Simulation summary

HSE06 hybrid DFT run on Au6Si2O7 (space group C2/m) (remark: doubtful) finished: calculated band gap E_g = 0.35 eV
DFT (PBEsol) run on Ni6 Zn1 Zr1 (space group P-6m2, #187) finished: atomic volume = 11.8 Å^3/atom
r2SCAN meta-GGA run on Lu2 O1 S2 (space group P21/c, #14), under 7.5 GPa finished: hole effective mass (harmonic mean over directions) = 0.715 mₑ
SCAN run on As1 Li1 S1 Se1 (space group Cm, #8), +1% biaxial strain parallel to (100), zero out-of-plane strain finished: calculated direct band gap = 0.788 eV
r2SCAN meta-GGA run on C8H4N2 (space group P21/c) (remark: doubtful) finished: average electron effective mass = 2.81 mₑ
PET-MAD-S 1.6 (machine-learned potential) run on Au1 F6 Hf1 (space group Fm-3m, #225) finished: lowest zone-center optical phonon frequency (negative if imaginary) = -55.34 1/cm
DFT (PBEsol) run on V1 W8 (space group I4/mmm, #139), [100]–[001] shear strain: +1.8% finished: calculated band gap E_g = 0.00 eV
HSE06 hybrid DFT run on In1 Ni2 Np2 (space group P4/mbm, #127), +1.2% axial strain in the [110] direction (remark: not the ground state) finished: calculated band gap E_g = 0.00 eV
DFT-LDA run on In2 Te3 (space group Imm2, #44) (remark: doubtful: it includes the strain energy of another functional's geometry) finished: ΔE_f = -0.23 eV per atom; vs lab value: In2 Te3 (F-43m): formation enthalpy = -47.4 kcal/mol (298 K, combustion calorimetry)
optB88-vdW run on Mo3 S1 Se7 Ti1 (space group Pm, #6) finished: atomic volume = 21.2 Å^3/atom
DFT (PBEsol) run on Co2 Mg1 Ta1 (space group Fm-3m, #225), at the lattice parameters of MgTaRu2 finished: average distance from each atom to its closest neighbor = 2.682 Å, mean Co-site bond distance (CN = 8) = 2.682 Å
GLLB-SC run on Ca1 Pb2 Se4 Sr1 (space group P2/m, #10) finished: hole effective mass (harmonic mean over directions) = 0.391 mₑ
r2SCAN meta-GGA run on Cl3 I1 O8 Rb4 (space group Imm2, #44), +1% axial strain in the [010] direction finished: a-axis lattice constant = 6.422 Å, b-axis length = 15.83 Å, cell length c = 6.494 Å, ρ = 3.538 g/cm^3, average distance from each atom to its closest neighbor = 1.974 Å, shortest center-to-vertex distance in the O coordination polyhedron = 1.574 Å
r²SCAN+D3(BJ) run on Cd1 Ge1 O6 Te1 (space group P-31m, #162), under biaxial strain of -1.5% in the (0001) plane finished: strain perpendicular to the (0001) plane = 1.310 %
vdW-DF2 run on Ag1 I3 (space group R-3m, #166), under 3 GPa finished: atomic volume = 38.7 Å^3/atom
PET-OMAD-S (machine-learned potential) run on Cu1 Ga1 Pd4 (space group C2/m, #12) finished: bulk elastic modulus = 174 GPa
rev-vdW-DF2 run on B2 Cd1 O4 (space group I4/m, #87) finished: hole effective mass (harmonic mean over directions) = 1.647 mₑ
DFT (PBEsol) run on Ag3Ge (space group P63/mmc) finished: atomic volume = 16.8 Å^3/atom
HSE06 hybrid DFT run on Hf2 O1 Sn1 (space group Cc, #9) finished: calculated band gap E_g = 0.00 eV
M05 run on wurtzite CdO (space group P63mc), started as wurtzite finished: calculated band gap E_g = 2.33 eV; vs lab value: CdO (Fm-3m): optical gap = 2.3 eV (direct)
HSE06+D3 run on 4H-SnS2, -2% axial strain in the [11-20] direction finished: calculated direct band gap = 2.540 eV, optical transition energy (median) = 6.819 eV, elastic strain energy = 3.852 meV/atom, σ (uniaxial, tension positive) = -2.624 GPa; vs lab value: unstrained SnS2 (CdI2 type (C6), P-3m1): smallest direct gap = 2.88 eV (direct transition, optical absorption)
rev-vdW-DF2 run on Al1 Ga3 Se3 Te1 (space group P3m1, #156), under 3 GPa finished: average electron effective mass = 0.37 mₑ
DFT (PBEsol) run on Hf5TiC2N4 (space group C2/m), +1.5% biaxial strain in the (001) plane finished: N(E) within ~0.4 eV of E_F = 0.284 states/eV per atom, elastic strain energy = 9.661 meV/atom, half-trace of the in-plane stress tensor (compression negative) = 8.911 GPa
TASK run on Zr3Pd2NiAl3 (space group P-62m), +0.5% uniaxial strain along [11-20] finished: N(E) within ~0.2 eV of E_F = 0.317 states/eV per atom
rSCAN run on Ag2 Cu3 Ni1 Sn6 (space group P3m1, #156) finished: N(E) within ~0.4 eV of E_F = 0.362 states/eV per atom
r²SCAN+rVV10 run on C3H5N3O8 (space group Cmc21, #36), under biaxial strain of -1% in the (001) plane finished: calculated band gap E_g = 4.05 eV
SevenNet-0 (machine-learned potential) run on Ag5 Cd4 (space group I4/mmm, #139) finished: ΔE_f = -0.06 eV per atom
PET-OMat-S+D3(BJ) (machine-learned potential) run on Li1 Rb1 Se1 (space group P4/nmm, #129), -2.4% axial strain in the [100] direction finished: atomic volume = 25.1 Å^3/atom
HSE06 hybrid DFT run on Br1 F2 Na1 (space group R-3m, #166), under biaxial strain of -2.4% in the (0001) plane finished: atomic volume = 17.8 Å^3/atom
r2SCAN meta-GGA run on Ag1 Sc1 Se4 Sn2 (space group P1, #1) finished: hole effective mass (harmonic mean over directions) = 0.354 mₑ, relative energy vs. P2/m ordering = -30.45 meV/atom
r2SCAN meta-GGA run on Cr1 O8 Rb1 S2 (space group P-3, #147), at the lattice parameters of KCrS2O8 finished: net spin moment = 0.25 Bohr magnetons per atom; vs lab value: unstrained Cr1 O8 Rb1 S2 (P-3): saturation moment per atom = 0.25 μB (powder, 1.8 K, magnetisation against field)
TASK run on Cl7 Nb3 Te1 (space group P3m1, #156) finished: calculated direct band gap = 1.143 eV